Calculated properties

With LDA, we obtain for Cd2PI (P3m1) a lowest optical phonon frequency at Γ (imaginary shown as negative) of 30.59 cm⁻¹.
With GGA-PBE, we obtain for LiCaF₃ (Pm3̄m) a heat of formation of -3.35 eV atom⁻¹.
Calculations on a nanosheet of phosphorus(III) oxide with PBEsol+D3(BJ) yield a calculated bandgap of 3.92 eV.
With GGA-PBE, we obtain for MgNiF₄ (Cmmm) a heat of formation of -2.63 eV atom⁻¹.
Experimentally, GaAlO3 (alloy, R-3c) has a band gap of 6.45 eV (film, XPS energy-loss onset). With GGA-PBEsol, we obtain for beta-GaAlO₃ a calculated Eg (direct) of 3.216 eV.
With GGA-PBEsol, we obtain for Ag₂CuAl (P3m1) (at p = 2.5 GPa) a calculated bandgap of 0.00 eV.
Calculations on Ta2NbN3 (P-62m) (+3% shear strain between [1-100] and [11-20]) with PET-MAD-S 1.6 (machine-learned potential) yield a strain energy of 4.852 meV atom⁻¹ and a shearing stress (τ) of 4.468 GPa.
Calculations on cubic perovskite caesium lead iodide with vdW-DF-cx yield a calculated Eg (direct) of 1.285 eV.
With r²SCAN, we obtain for Sc₂InN₃ (P3̄m1) (+2% [0001] uniaxial strain, lateral dimensions fixed) (remark: without LO-TO splitting) a top zone-centre optical mode of 619 cm⁻¹.
With rev-vdW-DF2, we obtain for HfSSe (P-3m1) a cell volume per atom of 23.4 A^3/atom.
Experimentally, Se (P3221) has a = 4.36, c = 4.96 Å (γ) and a density of 4.79 g/cm³ (metallic, 298 K). Calculations on gray selenium (Se) with PBE+D3(BJ) yield a lattice parameter a of 4.059 Å, a cell parameter along the c axis of 5.134 Å, a density of 5.369 g/cm3, a mean nearest-neighbour distance of 2.445 Å, a minimum first-shell coordination distance d_min of Se of 2.445 Å and a longest Se bond length in the first coordination shell of 2.445 Å.
With optB88-vdW, we obtain for VWC2 (Pmm2) (-1.5% biaxial strain in the (001) plane) a near-Fermi-level density of states (DOS, window half-width ≈ 0.2 eV) of 0.725 states/eV per atom, an average vF of 2.966 10⁵ m/s, a strain energy of 9.922 meV atom⁻¹ and a mean biaxial stress (tension positive) of -11.16 GPa.
Calculations on LiO₄I (I4₁/a) with SevenNet-0 (machine-learned potential) (remark: without LO-TO splitting) yield a top zone-centre optical mode of 748 cm⁻¹.
Calculations on NaVSeS (P-6m2) with LDA yield a GH of 51.76 GPa, a polycrystalline Young's modulus (Hill) of 127.7 GPa, an elastic stiffness constant C11 of 160.8 GPa, an elastic stiffness constant C12 of 47.17 GPa and an elastic stiffness constant C13 of 39.13 GPa.
With r²SCAN, we obtain for Hf₃VO₈ (P4̄m2) a maximum atom-resolved spin moment of 1.115 Bohr magnetons.
With r2SCAN+D3(BJ), we obtain for InGaSe₂ (P6̄m2) (remark: doubtful: it includes the strain energy of another functional's geometry) a heat of formation of -0.66 eV atom⁻¹.